DFT results

According to PET-OMat-S (machine-learned potential), Mn$_2$Ni$_3$AlS$_8$ (space group R$\bar{3}$m) has a Hill shear modulus of 36.74 GPa, an E$_{Hill}$ of 90.21 GPa, a single-crystal elastic constant C11 of 113.8 GPa, a single-crystal elastic constant C12 of 28.72 GPa, a single-crystal elastic constant C13 of 21.56 GPa and a single-crystal elastic constant C33 of 125.6 GPa.
At the r²SCAN-L level, HfZr2PdNi3Sb4 (space group Pm) (-0.8% biaxial strain in the (001) plane) shows a density of states within about 0.4 eV of the Fermi energy of 0.473 states/eV per atom.
According to MS-PBEl, ordered Ba$_{0.5}$Sr$_{0.5}$RuO$_3$ (space group Imm2) (under uniaxial strain of +1.5% in the [001] direction, other dimensions fixed) has a net spin moment of 0.40 Bohr magnetons per atom.
According to PBEsol, LiLuRhSb (space group F$\bar{4}$3m) has a frequency of the lowest Γ-point optical mode (negative values denote imaginary frequencies) of 146.0 1/cm.
At the HSE06 level, LaAlTiO$_5$ (space group C2/c) shows an effective mass of electrons of 3.27 mₑ.
According to rev-vdW-DF2, TiSeS4 (space group P2/m) (on the lattice of ZrSeS4) has a Hill shear modulus of 20.90 GPa, an E$_{Hill}$ of 47.82 GPa and a ν$_{VRH}$ of 0.144.
At the r2SCAN level, Ge3SeSTe (space group C2/c) shows an avg. NN distance at the Ge site (6 neighbors) of 2.847 Å.
At the optB88-vdW level, Sr$_2$Pd$_3$ZnGe$_4$ (space group P$\bar{4}$m2) shows a density of states within about 0.2 eV of the Fermi energy of 0.476 states/eV per atom.
According to HSE06, Ca$_2$AlNbO$_6$ (space group Fm$\bar{3}$m) (remark: doubtful: two programs disagree under PBEsol) has a hole conductivity effective mass (directional harmonic mean) of 1.105 mₑ.
At the r2SCAN level, TiNb$_3$Co$_7$Al (space group R3m) (remark: doubtful: it includes the strain energy of another functional's geometry) shows a formation energy from the elements of -0.15 eV/atom.
At the vdW-DF3-opt1 level, C7H11NO4 (space group P21) (at 4 GPa) shows a hole conductivity effective mass (directional harmonic mean) of 2.125 mₑ.
At the r2SCAN level, CuCr$_5$Se$_8$ (space group F$\bar{4}$3m) (+1.2% isotropic strain within the (001) plane) shows a computed band-gap energy of 0.00 eV.
At the r²SCAN+D3(BJ) level, C$_{12}$H$_{12}$N$_2$Te$_2$ (space group P$\bar{1}$) (remark: doubtful: the cell isn't fully relaxed) shows an effective mass of electrons of 1.23 mₑ.
According to DSH, Rb$_2$LiAlH$_6$ (space group Fm$\bar{3}$m) has an onset energy of strong light absorption (abs. coeff. 10/μm) of 6.903 eV, a reflectance at 589 nm of 7.693 %, a real part of the complex refractive index at 589 nm of 1.768, an Im(ñ) at 589 nm of 0.000, a real part of the complex refractive index at 193 nm of 2.404 and an Im(ñ) at 193 nm of 0.013.
According to PBEsol, Ba$_9$Ge$_4$O (space group I4/m) (+0.5% [001] uniaxial strain) has a strain energy per atom of 0.115 meV/atom and a uniaxial stress (+ tensile, − compressive) of 0.224 GPa.
At the r²SCAN+D4 level, C4H5F3O3 (space group P-1) (at 1.5 GPa) shows an average volume per atom of 8.8 Å³/atom. Experimentally, C4H5F3O3 (P-1) at ambient pressure has a volume of 9.98 Å³/atom (100 K, diffraction).